Calculated properties

Task: estimate the r2SCAN meta-GGA result for Mn$_{4}$Co$_{4}$Rh$_{4}$SnSb$_{3}$ (P4mm).
Answer: shear modulus 82 GPa and Young modulus 214 GPa

Q: What does r2SCAN meta-GGA give for ScMg2 (P-3m1)?
A: The shear modulus is 17 GPa and the Young modulus is 45 GPa.

Q: What does r2SCAN meta-GGA give for Ac2PS (R-3m)?
A: The shear modulus is 41 GPa and the Young modulus is 104 GPa.

Q: What does r2SCAN meta-GGA give for intermetallic Mg$_{2}$Ni$_{3}$Pt (R$\bar{3}$m)?
A: The shear modulus is 60 GPa and the Young modulus is 158 GPa.

Task: estimate the r²SCAN+D3 result for CoSbSe (Pmn21).
Answer: shear modulus 80 GPa and Young modulus 194 GPa

Q: What does r²SCAN+rVV10 give for intermetallic FeNiGa$_{4}$ (P4/mmm)?
A: The shear modulus is 66 GPa and the Young modulus is 166 GPa.

Task: estimate the r2SCAN meta-GGA result for scandium hafnium sulfide (ScHf$_{5}$S$_{8}$) (C2/m).
Answer: shear modulus 55 GPa and Young modulus 140 GPa

Q: What does r2SCAN meta-GGA give for ordered In$_{0.2}$Al$_{0.8}$P (Cmc2$_{1}$)?
A: The shear modulus is 46 GPa and the Young modulus is 118 GPa.

Q: What does r²SCAN+rVV10 give for wurtzite MgS?
A: The shear modulus is 20 GPa and the Young modulus is 55 GPa.

Q: What does r2SCAN meta-GGA give for full-Heusler Ru$_{2}$HfAl?
A: The shear modulus is 88 GPa and the Young modulus is 231 GPa.

Task: estimate the r2SCAN meta-GGA result for Be$_{2}$P$_{2}$O$_{7}$ (Pnma).
Answer: shear modulus 49 GPa and Young modulus 117 GPa

Task: estimate the r2SCAN meta-GGA result for Na$_{2}$Si$_{6}$O$_{13}$ (P2$_{1}$/c).
Answer: shear modulus 34 GPa and Young modulus 82 GPa

Q: What does r²SCAN+U give for SrCdFeGaO$_{5}$ (P2$_{1}$2$_{1}$2$_{1}$)?
A: The shear modulus is 57 GPa and the Young modulus is 150 GPa.

Task: estimate the r²SCAN+U result for FeB$_{4}$O$_{7}$ (Fdd2).
Answer: shear modulus 141 GPa and Young modulus 352 GPa

Q: What does r2SCAN meta-GGA give for barium tantalum oxide (Ba$_{7}$Ta$_{6}$O$_{21}$) (R$\bar{3}$m)?
A: The shear modulus is 75 GPa and the Young modulus is 190 GPa.

Task: estimate the r²SCAN+U result for BiFeO4 (P2/c).
Answer: shear modulus 73 GPa and Young modulus 191 GPa

Task: estimate the r²SCAN+rVV10 result for AgGaTeS (Cc).
Answer: shear modulus 18 GPa and Young modulus 49 GPa

Q: What does r²SCAN+rVV10 give for copper indium selenide (CuInSe$_{2}$) (P2/m)?
A: The shear modulus is 15 GPa and the Young modulus is 39 GPa.
In the lab, CuInSe2 (I-42d) shows a shear modulus of 21.81 GPa (polycrystal, 295 K, from pulse-echo speeds of sound). In the lab, CuInSe2 (chalcopyrite, I-42d) shows a Young's modulus of 68.8 GPa (ultrasound).

Q: What does r2SCAN meta-GGA give for Li$_{8}$SrPb$_{3}$Ge$_{4}$S$_{16}$ (I$\bar{4}$m2)?
A: The shear modulus is 23 GPa and the Young modulus is 58 GPa.

Q: What does r²SCAN+rVV10 give for B2AsP (Cmmm)?
A: The shear modulus is 119 GPa and the Young modulus is 279 GPa.

Q: What does r2SCAN meta-GGA give for NaScTi$_{2}$Se$_{2}$S$_{4}$ (C2/m)?
A: The shear modulus is 20 GPa and the Young modulus is 48 GPa.

Q: What does r²SCAN+rVV10 give for Mg3BSb3 (P63/m)?
A: The shear modulus is 9 GPa and the Young modulus is 23 GPa.

Task: estimate the r2SCAN meta-GGA result for calcium yttrium nickel silicide (Ca$_{4}$YNi$_{8}$Si$_{2}$) (I4$_{1}$/a).
Answer: shear modulus 47 GPa and Young modulus 124 GPa

Task: estimate the r2SCAN meta-GGA result for MgGeAs2 (I-42d).
Answer: shear modulus 29 GPa and Young modulus 76 GPa